In experiments on Sr2MgSi2O7 (P-421m), the volume is 13.81 Å³/atom (293 K, diffraction). Sr-åkermanite (strontium magnesium disilicate) (space group P-42_1m) was studied in PBE+D3, where its mean atomic volume equals 13.9 Å³/atom.
Experimentally, BiOI (P4/nmm) has a smallest direct gap of 1.94 eV (298 K, optical absorption). tetragonal BiOI (space group P4/nmm) was studied in BEEF-vdW, where its calculated minimum direct band gap equals 1.81 eV.
In experiments on MnPtSn (F-43m), the volume is 20.47 Å³/atom (diffraction). half-Heusler MnPtSn (space group F-43m) was studied in PBE, where its mean atomic volume equals 20.0 Å³/atom.
When BaS (Fm-3m) is measured, the formation enthalpy is -460 kJ/mol (298 K). Within HSE06, rock-salt BaS (space group Fm-3m) is found to have a formation energy from the elements of -2.31 eV atom⁻¹.
As measured, EuSe2 (I4/mcm) has a saturation moment per atom of 2.333 μB (tetragonal, single crystal, in a saturating field, 2 K, isothermal magnetisation). europium diselenide (space group I4/mcm) was studied in revPBE+D3 (remark: in its own antiferromagnetic order), where its net spin moment equals 0.00 μB per atom.
In the lab, NaNbO3 (Pbcm) shows a volume of 11.88 Å³/atom (diffraction). Within vdW-DF3-opt2, P-phase sodium niobate is found to have a mean atomic volume of 11.9 Å³/atom.
Eu2ZnGe2OS6 (space group P-42_1m) was studied in r2SCAN, where its net spin moment equals 1.17 μB per atom.
Ba3MgNb2O9 (space group P-3m1) was studied in B3LYP, where its formation energy from the elements equals -3.19 eV atom⁻¹.
cubic perovskite barium iridate was studied in PBE+D3, where its μ_spin(Ir) equals 0.00 μ_B.
Within BEEF-vdW, EuVO4 (space group I41/amd) is found to have a formation energy from the elements of -2.71 eV atom⁻¹.
Within r2SCAN, geikielite (magnesium titanate) (space group R-3) is found to have a cohesive energy (Ec) of 6.22 eV atom⁻¹.
Measurements on AgBr (Fm-3m) find a cohesive energy of 119 kcal/mol, or 2.58 eV per atom (six-coordinate structure). B1 silver bromide (with r2SCAN cell and atomic positions) was studied in diffusion Monte Carlo, where its cohesive energy (Ec) equals 2.58 eV atom⁻¹.
pyrite-type SiAs2 (space group Pa-3) was studied in r²SCAN+rVV10, where its cohesive energy (Ec) equals 3.64 eV atom⁻¹.
In experiments on NaB15 (Imma), a = 5.847, b = 10.298, c = 8.415 Å (diffraction, on the paper's own axes). Within HSE06, NaB15 (space group Imma) is found to have a length of lattice vector a of 5.823 angstrom and a cell length b of 10.241 angstrom.
rock-salt YbSe (space group Fm-3m) was studied in optB86b-vdW, where its aggregate shear modulus equals 42.5 GPa, its polycrystalline Young's modulus E equals 102 GPa, its ν_iso equals 0.205, its elastic constant C11 equals 154 GPa, its elastic constant C12 equals 9.8 GPa and its elastic constant C13 equals 9.8 GPa.
Ba4Ag3Ge20 (space group Pm-3n) was studied in PBE0, where its formation energy from the elements equals -0.27 eV atom⁻¹.
Within r2SCAN, Cr5B3 (space group I4/mcm) is found to have a μ_spin(Cr) of 0.00 μ_B.
Experimentally, GdFeO3 (Pnma) has a volume of 11.50 Å³/atom (diffraction). GdFeO3 (space group Pnma) was studied in LDA, where its mean atomic volume equals 10.0 Å³/atom.
Within vdW-DF-cx, NaYTe4O10 (space group P42/nbc) is found to have a formation energy from the elements of -1.64 eV atom⁻¹.
NaCaB5O6(OH)6·5H2O (space group P-1) was studied in MS2, where its formation energy from the elements equals -1.64 eV atom⁻¹.
Experiment gives FeTe2 (Pnnm) a = 5.29, b = 6.27, c = 3.86 Å (on the paper's own axes). marcasite iron ditelluride was studied in PBEsol, where its length of lattice vector a equals 5.172 angstrom and its lattice parameter c equals 3.836 angstrom.
Within optB86b-vdW, ytterbium titanate (space group Fd-3m) is found to have a calculated Eg of 0.00 eV.
When Os (P63/mmc) is measured, the shear modulus is 275.2 GPa (single crystal, Hill average of measured single-crystal constants), the Young's modulus is 620 GPa (hexagonal, 298 K), the Poisson's ratio is 0.25 (hexagonal, 293 K), the C11 is 749.5 GPa (single crystal, 300 K), the C12 is 229.9 GPa (single crystal, 300 K) and the C13 is 217.8 GPa (single crystal, 300 K). hcp osmium was studied in PBE+D3, where its aggregate shear modulus equals 278 GPa, its polycrystalline Young's modulus E equals 685 GPa, its ν_iso equals 0.229, its elastic constant C11 equals 778 GPa, its elastic constant C12 equals 233 GPa and its elastic constant C13 equals 226 GPa.
KEuSiS4 (space group P21) was studied in PBEsol, where its μ_spin(Eu) equals 6.34 μ_B.